Simulation summary

When CuGe2P3 (Cc) is calculated with DFT (r2SCAN), the unit cell dimension a is 6.535 Å, the b is 11.35 Å, the c lattice constant is 6.551 Å, the ρ_calc is 4.369 g/cm³, the average nearest-neighbor distance ⟨dNN⟩ is 2.268 Å and the conventional-cell β is 109.2 deg. When CuGe2P3 (phase not stated) is measured, the density is 4.318 g/cm³.
When InAl7As8 (Pmm2) is calculated with DFT (r2SCAN), the unit cell dimension a is 4.050 Å, the b is 8.102 Å and the c lattice constant is 11.46 Å.
When the point defect Be_{Pd} (next to 2 Pd and 8 Ti) in Ti3Pd5 (P4/mmm, no. 123) (10% Be) is calculated with DFT (r2SCAN), the unit cell dimension a is 3.264 Å, the c lattice constant is 11.35 Å, the mean dopant-site bond length (CN = 10) is 2.728 Å and the atomic volume change ΔΩ/Ω0 is -1.571 %.
We ran DFT (PBEsol) on Ti substituting for Mn in Mn2ZrCSi (Cmcm) (1 in 12) and found that its unit cell dimension a is 3.471 Å, its b is 10.42 Å, its c lattice constant is 6.874 Å, its average distance from the dopant site to its nearest neighbor is 1.976 Å and its atomic volume change ΔΩ/Ω0 is 1.582 %.
When the point defect O_{C} in 3C-silicon carbide (F-43m, no. 216) (1 in 27) is calculated with DFT (r2SCAN), the unit cell dimension a is 4.354 Å, the mean dopant-site bond length (CN = 4) is 2.010 Å and the atomic volume change ΔΩ/Ω0 is -0.156 %.
We ran DFT (r2SCAN) on stannite CuMn2InSe4 and found that its unit cell dimension a is 5.814 Å and its c lattice constant is 11.68 Å. Experiment gives it a = 5.811, c = 11.574 Å (powder X-ray diffraction).
We ran DFT (r2SCAN) on Sn4SbP2 (R-3m) and found that its unit cell dimension a is 4.108 Å and its c lattice constant is 36.38 Å.
When a (110) thin film of TaCuZn2 (about 8 Å thick) is calculated with DFT (PBEsol), the unit cell dimension a is 3.948 Å, the b is 7.153 Å, the average nearest-neighbor distance ⟨dNN⟩ is 2.558 Å and the thickness d from the bottommost to the topmost atom is 5.928 Å.